Compound	Space group	Case	Method	Remark	Result	observed
fluorine (F)	R3̄m	-	r2SCAN+D3(BJ)	without LO-TO splitting	highest phonon wavenumber at q = 0 (without LO–TO splitting) 1036 cm^-1	-
YNiAuZn	R3m	on the lattice of YNiCuZn	SevenNet-l3i5 (machine-learned potential)	-	lowest zone-center optical phonon frequency (negative if imaginary) 94.11 cm^-1	-
TiMo3S6Te2	P3m1	-	rVV10	without LO-TO splitting	highest phonon wavenumber at q = 0 (without LO–TO splitting) 412 cm^-1	-
TiNbN₂	Pmm2	-	GGA-PBEsol	-	density of states within about 0.2 eV of the Fermi energy 0.599 states/eV per atom; mean Fermi speed 2.892 10⁵ m/s; isotropic shear modulus μ (Hill approximation) 186.9 GPa; Young's modulus (Voigt–Reuss–Hill average) 464.7 GPa; Drude plasma energy ħω_p averaged over directions 3.955 eV; orientationally averaged ρλ figure of merit 10.76 10⁻¹⁶ Ω m²	Ti0.5Nb0.5N (alloy, Fm-3m): plasma energy = 8.67 eV (film, ellipsometry)
CsCl-type LuPd	Pm3̄m	-	PET-OMAD-S (machine-learned potential)	-	bulk elastic modulus 101 GPa	-
LiCu3TiTe4	P-43m	-	rev-vdW-DF2	-	E_form -0.47 eV per atom	-
SbSeCl	P6₃mc	-	SCAN+rVV10	-	volume per atom 28.0 A^3/atom	-
Na₂HgSiTe₄	I4̄2m	-	HISS	-	average electron effective mass 0.17 m_e	-
Cs2SrCdCl6	Fm-3m	-	r²SCAN	-	average electron effective mass 0.43 m_e	-
PbSi₅C₆	P31m	-	GFN1-xTB (tight binding)	-	average electron effective mass 0.73 m_e	-
hexagonal cadmium telluride	-	-	PET-MAD-S 1.6 (machine-learned potential)	-	lowest zone-center optical phonon frequency (negative if imaginary) 30.51 cm^-1	-
SrRuTeO₆	P312	pressurized to 5 GPa	r²SCAN	-	volume per atom 13.5 A^3/atom	-
rhombohedral Bi	R-3m	-	GGA-PBEsol	-	volume per atom 34.6 A^3/atom	volume = 35.38 Å³/atom (diffraction)
TaRuSi	Cmcm	-	GGA-PBEsol	-	longitudinal sound velocity vl (polycrystalline) 5.902 km s⁻¹; transverse wave speed cT in a polycrystalline solid 3.159 km s⁻¹; elastic-constant Debye temperature TD 429.9 K	TaRuSi (orthorhombic TiFeSi type, Ima2): Debye temperature = 296 K (ceramic, calorimetric, low-temperature specific heat)
MgCd4Te3S2	Cm	-	GGA-PBEsol	-	harmonic mean of the directional hole effective masses 0.242 m_e; maximum zone-centre vibrational frequency of the computational cell 342.3 cm^-1; excess enthalpy over a mechanical mixture of Imm2 MgCd₄Te₅ and Imm2 MgCd₄S₅ 33.67 meV atom⁻¹	-
NbRuSi	I4mm	-	HISS	-	density of states within about 0.2 eV of the Fermi energy 0.432 states/eV per atom; mean Fermi speed 5.263 10⁵ m/s	-
AgAlSeS	Cc	-	GGA-PBEsol	-	transverse wave speed cT in a polycrystalline solid 2.061 km s⁻¹; elastic-constant Debye temperature TD 245.7 K	-
NaAgS	P6₃/mmc	-	PBEsol+D3(BJ)	doubtful: it relaxed to a cell whose proportions differ from the given one's by over 8%	volume per atom 18.3 A^3/atom	-
SrNiTeO₆	P312	-	r2SCAN+rVV10	-	calculated minimum direct band gap 1.733 eV	-
Na₂HfSO₆	R3̄	-	GGA-PBEsol	doubtful	harmonic mean of the directional hole effective masses 2.139 m_e	-
Cu2SiTeS2	Cc	-	PET-OMat-S (machine-learned potential)	-	transverse wave speed cT in a polycrystalline solid 2.454 km s⁻¹; elastic-constant Debye temperature TD 299.2 K	-
Na3In2GaO6	C2/m	on the lattice of Ag3In2GaO6	SevenNet-l3i5 (machine-learned potential)	without LO-TO splitting	highest phonon wavenumber at q = 0 (without LO–TO splitting) 574 cm^-1	-
CsY₂TlSe₄	P6̄m2	uniaxial ε_[0001] = +1%, ε⊥ = 0	optB88-vdW	-	energy relative to the unstrained structure 0.662 meV atom⁻¹; tension-positive uniaxial stress 0.731 GPa	-
Rb₂AuLiSe₂	C2/m	-	GGA-PBEsol	-	lowest zone-center optical phonon frequency (negative if imaginary) 25.14 cm^-1; one-third of the trace of the high-frequency dielectric tensor 3.916; n∞ (orientational average) 1.979	-